Calculated properties

DFT (PBE) predicts that ordered Mg0.5Cd0.5S0.5Te0.5 in No. 156 has a lattice parameter a of 4.393 Å, a cell parameter along the c axis of 7.134 Å, a ρ of 4.128 g/cm³, an average distance from each atom to its closest neighbor of 2.576 Å and an average nearest-neighbor distance around Te (CN = 4) of 2.780 Å.
In the lab, As2Ru (Pnnm) shows a = 5.41, b = 6.17 Å (on the paper's own axes). r2SCAN meta-GGA predicts that marcasite-type As2Ru has a lattice parameter a of 5.435 Å, a b of 6.202 Å and a cell parameter along the c axis of 3.001 Å.
rev-vdW-DF2 predicts that TaMoS4 in P-6m2 has a lattice parameter a of 3.246 Å and a cell parameter along the c axis of 12.26 Å.
DFT (PBE) gives MgO6Zn5 in No. 156 a lattice parameter a of 3.291 Å and a cell parameter along the c axis of 15.83 Å.
DFT (PBEsol) predicts that Bi substituting for Te (site 5 of 6) in a sheet of InSb3Te6 (1 in 12) has a lattice parameter a of 4.213 Å, a b of 7.283 Å, a thickness between the outermost atoms of 7.465 Å, an average bond length at the dopant site (3 nearest neighbors) of 2.990 Å and a relative variation of the area per atom of -0.783 %.
r2SCAN+D3(BJ) predicts that Te-site Br (Br_{Te}) (next to 1 Bi and 2 Sb) in BiSbSeTe2 in No. 12 (12.5% Br) has a lattice parameter a of 20.42 Å, a b of 4.322 Å, a cell parameter along the c axis of 7.347 Å, an average bond length at the dopant site (3 nearest neighbors) of 3.078 Å and a ΔV/V (per-atom volumes) of 0.704 %.
DFT (PBE) gives O substituting for N (site 2 of 3) in YSc4N5 in R-3m (1 in 15) a lattice parameter a of 3.243 Å, a cell parameter along the c axis of 39.77 Å, an average bond length at the dopant site (6 nearest neighbors) of 2.326 Å and a ΔV/V (per-atom volumes) of -0.294 %.
DFT (PBEsol) gives YSc4Al2N7 in Cm a lattice parameter a of 10.41 Å, a b of 3.151 Å, a cell parameter along the c axis of 9.374 Å, a ρ of 4.566 g/cm³, an average distance from each atom to its closest neighbor of 2.119 Å and an angle between the a and c axes of the conventional cell of 95.27 degrees.
DFT (PBEsol) gives ordered Hf0.5Zr0.5 in No. 187 a lattice parameter a of 3.174 Å, a cell parameter along the c axis of 5.055 Å, a ρ of 10.16 g/cm³, an average distance from each atom to its closest neighbor of 3.122 Å and a shortest interatomic distance of 3.122 Å.
DFT (PBEsol) gives Co2HfSi2 in No. 139 a lattice parameter a of 3.698 Å, a cell parameter along the c axis of 9.554 Å, a ρ of 8.959 g/cm³, an average distance from each atom to its closest neighbor of 2.349 Å and a shortest interatomic distance of 2.222 Å.
PBE+D3(BJ) gives ordered GaSe0.5S0.5 in No. 8 a lattice parameter a of 31.95 Å, a b of 3.685 Å, a cell parameter along the c axis of 6.373 Å, a ρ of 4.525 g/cm³, an average distance from each atom to its closest neighbor of 2.393 Å and an angle between the a and c axes of the conventional cell of 101.5 degrees.
DFT (PBEsol) gives AlAsGa2P2 in No. 156 a lattice parameter a of 3.903 Å, a cell parameter along the c axis of 9.567 Å, a ρ of 3.991 g/cm³, an average distance from each atom to its closest neighbor of 2.371 Å and a shortest interatomic distance of 2.350 Å.